First-principles data

(010) monoclinic In₂B₂As₃Sb surface [Cm], 9.3 Å film / HSEsol / calculated electronic band gap: 0.74 eV
(10-10) trigonal KCrS₂ surface [P-3m1], 9.3 Å film / HSE06 hybrid DFT / maximum site-projected spin moment: 3.109 μB
Ti₄Al₃, thin (0001)-oriented layer, about 11 Å thick, with Si for the outermost Al / DFT (PBEsol) / work function: 4.23 eV
(010) monoclinic CsRb₂LaF₆ surface [C2/m], 10.5 Å film / PET-MAD-S 1.6 (machine-learned potential) / surface energy: 0.27 J/m²
monoclinic IrPtNi₂Al₄ [Cm], Pd dopant on a Ni site (next to 8 Al, 4 Ir, 1 Ni and 1 Pt), 1 in 8 / SCAN+rVV10 / mean density of states in a window of roughly ±0.4 eV centred on E_F: 0.409 states/eV per atom
trigonal InGaAlAs₃ [P3m1] / MGGAC / calculated min. direct gap: 1.481 eV
(010) monoclinic MgCdSeTe surface [Cc], 17.6 Å film / r2SCAN meta-GGA / calculated min. direct gap: 2.247 eV
LaNi2O4 [C2/c], Y substituting for La, 1 in 4 / DFT (PBEsol) (remark: doubtful: it relaxed to a cell whose proportions differ from the given one's by over 8%) / mean density of states in a window of roughly ±0.4 eV centred on E_F: 0.597 states/eV per atom / spin polarization P close to the Fermi level: -49.66 % / total spin magnetic moment of the cell: 3.998 μB / maximum site-projected spin moment: 0.417 μB
orthorhombic Ta₂Ti₃C₅ [Immm] / PBEsol+DMFT / largest screened d-shell local moment in the paramagnetic phase: 0.032 μB / maximum instantaneous local moment of a d shell: 1.497 μB / quasi-particle mass in units of the bare band mass: 1.045
monoclinic SnSi₆ [C2/m], neutral Si interstitial, 42-atom cell / r2SCAN meta-GGA / max. displacement of host atoms: 1.380 Å
Pb3CdSnTe5 [Cm], In substituting for Pb (site 2 of 3), 1 in 9 / DFT-LDA / calculated energy gap between occupied and unoccupied states: 0.000 eV
NdOBr [P4/nmm], (100) surface, 4.0 Å film / MVS / total magnetic moment per atom: 1.00 Bohr magnetons per atom
(110) tetragonal NiBiO₄ surface [I4₁md], 7.1 Å film / DFT (PBEsol) / mean density of states in a window of roughly ±0.2 eV centred on E_F: 0.352 states/eV per atom / spin polarization P close to the Fermi level: -60.90 % / maximum site-projected spin moment: 0.451 μB
cubic Pd₃TlH [Pm-3m], neutral vacant Pd site, 40-atom cell, from the pure elements / vdW-DF-C09 (remark: doubtful: it includes the strain energy of another functional's geometry) / formation energy: 1.13 eV
triclinic CoBiAsO₅ [P-1], neutral Li interstitial, 32-atom cell / mBEEF / total spin magnetic moment of the cell: 11 μB / maximum site-projected spin moment: 2.677 μB
wolframite-type GaTaO₄, Ca dopant on a Ga site, 1 in 4 / DFT (PBEsol) / calculated largest E_g near the Fermi energy: 3.530 eV / calculated energy gap between occupied and unoccupied states: 0.000 eV; vs expt.: undoped GaTaO4 (P2/c): band gap = 4.61 eV (powder, diffuse reflectance)
TaNbC2 [P4/mmm] / DFT (PBEsol) / volume per atom: 11.0 Å³/atom
rhombohedral Sr₃V₂O₈ [R-3m], Sn dopant on a vanadium site, 12.5% Sn / DFT (PBEsol) / total spin magnetic moment of the cell: 0.998 μB
(11-20) hexagonal BaAgSi surface [P6₃/mmc], 8.7 Å film / r2SCAN meta-GGA / calculated electronic band gap: 0.00 eV
(11-20) rhombohedral Ti₂CuAl₄ surface [R3m], 4.2 Å film / WC / calculated electronic band gap: 0.00 eV
(010) orthorhombic SnSeTe surface [Pnma], 6.0 Å film / rev-vdW-DF2 (remark: doubtful: it includes the strain energy of another functional's geometry) / surface energy: 0.40 J/m²
(100) monoclinic Pb₄SnS₅ surface [C2/m], 12.0 Å film / PET-OMAD-S (machine-learned potential) / surface energy: 0.45 J/m²
(001) orthorhombic YAlO₃ surface [Pnma], 5.2 Å film / MACE-MPA-0 (machine-learned potential) / surface energy: 1.20 J/m²
orthorhombic AuRhGeSe₄ [Imma] / DFT (PBEsol) / E_form: -0.30 eV per atom
RbMoPO5Cl [P4/nmm] / r2SCAN meta-GGA / total magnetic moment per atom: 0.11 Bohr magnetons per atom
(001) monoclinic CoI₂O₆ surface [P2₁], 9.3 Å film / r2SCAN meta-GGA / valence band maximum below the vacuum level: 5.11 eV
V13W3 [Amm2], Mo substituting for W (next to 12 V and 2 W), 1 in 6 / DFT (PBEsol) / mean density of states in a window of roughly ±0.4 eV centred on E_F: 1.374 states/eV per atom
CaAg2O4 [I41/a], Pd substituting for Ag, 1 in 8 / SCAN+rVV10 / total spin magnetic moment of the cell: 1 μB / maximum site-projected spin moment: 0.504 μB
monoclinic Y₂VO₅ [C2/c] / revM11 (remark: doubtful) / calculated largest E_g near the Fermi energy: 9.426 eV
monoclinic InRhF₆ [C2/m], ultrathin sheet, 1 layer / SCAN / EA: 5.39 eV
hexagonal Zr₃Ti₂Ir₃ [P6₃/mcm], neutral antisite Ti on the Ir sublattice, 32-atom cell, from the pure elements / r2SCAN meta-GGA / formation energy: 3.04 eV
monoclinic YClBr₂ [C2/m], ultrathin sheet, 5 layers / rVV10 / cleavage energy E_cl: 0.21 J/m²